crystal, symmetry, case, functional, remark, IP [eV], expt.
cubic gallium arsenide, -, "(110) slab, 8.0 Å film", vdW-DF-C09, -, 4.92, "ionisation energy = 5.47 eV (single crystal, (110) face, cleaved surface, photoelectric yield spectra)"
Be₃MgO₄, "Cm, monoclinic", "(010) slab, 5.7 Å film", DFT-PBE, -, 6.01, -
PdCs₂I₆, "I4/mmm, tetragonal", "(100) slab, 17.7 Å film", DFT-r2SCAN, -, 6.17, -
Ta2O5, Cmmm, "(010) surface, 19.5 Å film", HSE06@PBE, -, 6.82, -
orthorhombic germanium monosulfide, "Pnma, orthorhombic", "2D slab, 3 layers", rev-vdW-DF2, -, 5.11, "GeS (orthorhombic (GeS-type, Pnma)): ionisation energy = 5.7 eV (photoemission)"
In₂PAs, "P3m1, trigonal", "(112̄0) slab, 4.2 Å film", HSE06@PBE, -, 5.81, -
TiO₂ (titanium dioxide), "P3₁21, trigonal", "(101̄1) slab, 3.9 Å film", DFT-PBE, -, 7.43, "TiO2 (anatase, I41/amd): ionisation energy = 7.3 eV (valence band maximum relative to vacuum)"
MoSSe, P63mc, "sheet, 2 layers", DFT (LDA), doubtful, 4.50, -
BaBrI, -, "neutral vacant I site in a sheet, 36-atom cell", DFT-PBEsol, doubtful, 3.72, -
MgSiO₃ (magnesium metasilicate), "C2/m, monoclinic", "(100) slab, 18.9 Å film", DFT-PBE, -, 7.70, -
wurtzite mercury sulfide, "P6₃mc, hexagonal", "(101̄0) slab, 3.6 Å film", DFT-PBEsol, -, 5.37, HgS (phase not stated): ionisation energy = 5.9 eV (photoelectric threshold)
BNbO4, I41/amd, "(110) surface, 4.4 Å film", HSE06@PBE, -, 8.99, -
orthorhombic perovskite sodium zinc fluoride, -, "(001) slab, 5.4 Å film", DFT-PBEsol, -, 7.17, -
beta-germanium nitride, -, "(0001) slab, 7.7 Å film", PBE+D3(BJ), -, 5.93, -
SiSn, F-43m, "(110) surface, 10.7 Å film, hydrogen-capped", PBE+D2, -, 4.56, -
Cd₄SSeTe₂, "R3m, rhombohedral", "(112̄0) slab, 8.8 Å film", DFT-PBEsol, -, 5.51, -
thortveitite-type indium germanate, -, "(110) slab, 15.7 Å film", vdW-DF2, -, 7.55, -
MnCdTe₂, "P3̄m1, trigonal", "(112̄0) slab, 8.5 Å film", DFT-PBE, -, 5.05, -
BiSbSeTe₂, "Cm, monoclinic", "(010) slab, 6.4 Å film", DFT-PBEsol, -, 4.58, -
CsI₃ (cesium triiodide), "Pnma, orthorhombic", "(001) slab, 10.1 Å film", DFT-PBE, -, 5.91, -
Cs₂ZrF₆ (cesium hexafluorozirconate), "P3̄m1, trigonal", "(101̄0) slab, 21.4 Å film", DFT (LDA), -, 7.64, -
ScAlO3 perovskite, Pnma, "(001) surface, 9.9 Å film", DFT-HSE06, -, 7.43, -
1T-SnSSe, -, "2D slab, 3 layers", r2SCAN+D3(BJ), doubtful, 6.65, -
Ga₄In₃Al₅Te₂Se₁₀, -, 2D slab, DFT-r2SCAN, doubtful, 5.81, -
GeSi₅, "I4̄m2, tetragonal", "(100) slab, 5.9 Å film, hydrogen-capped", HSE06@PBE, -, 5.21, -
Mo₂S₃Se, -, 2D slab, HSE06@PBE, doubtful, 6.07, -
AsPTe₃, -, 2D slab, DFT-PBE, -, 4.52, -
AlBN₂, "R3m, rhombohedral", "(112̄0) slab, 4.3 Å film", rev-vdW-DF2, -, 4.96, -
PbSnO₂, "P4/nmm, tetragonal", "2D slab, 3 layers", DFT-r2SCAN, doubtful, 3.46, -
SnPbSeTe, "R3m, rhombohedral", "(112̄0) slab, 6.6 Å film", DFT (LDA), -, 4.64, -
Zn₅S₂Se₂Te, "Imm2, orthorhombic", "(100) slab, 6.0 Å film", HSE03, -, 5.57, -
rock-salt ZnO, Fm-3m, "(001) surface, 6.4 Å film", DFT-PBEsol, -, 5.15, ZnO (P63mc): ionisation energy = 7.82 eV (photothreshold)